Calculated properties

| Crystal | Symmetry | System | Functional | Calculated bandgap [eV] | experimental value |
|---|---|---|---|---|---|
| AlBiCa2O6 | I4/m | - | HSE | 3.05 | - |
| CdMg2Se2Te | Cmc21 | -2% uniaxial strain along [100] | HSE | 2.72 | - |
| AuGaTe2 | P1 | - | r2SCAN+D3(BJ) | 0.48 | - |
| LiSeTeY | R3m | - | rev-vdW-DF2 | 1.00 | - |
| SiO2 | C2 | - | evGW0@r2SCAN | 9.14 | SiO2 (α-quartz, P3121): band gap = 8.9 eV |
| ordered Ga0.75Al0.25N | I-42m | +1.2% biaxial strain in the (001) plane | HSE | 3.50 | Ga0.75Al0.25N (alloy, P63mc): band gap = 3.95 eV (film, 106 nm, 300 K, spectroscopic ellipsometry) |
| Al2Ga2Y | I4/mmm | - | HSE | 0.00 | - |
| β-HgS | F-43m | - | BLYP | 0.00 | HgS (F-43m): optical gap = 0.54 eV (film, absorption edge from transmission and reflection) |
| AlC2PZr4 | P-6m2 | - | LDA | 0.00 | - |
| ScPd2Ga | P4/mmm | - | HSE | 0.00 | - |
| CoSb2-type IrN2 | - | -1.2% biaxial strain in the (010) plane | HSE | 1.30 | - |
| AlAs2BaCu | I-4m2 | - | HSE | 0.48 | - |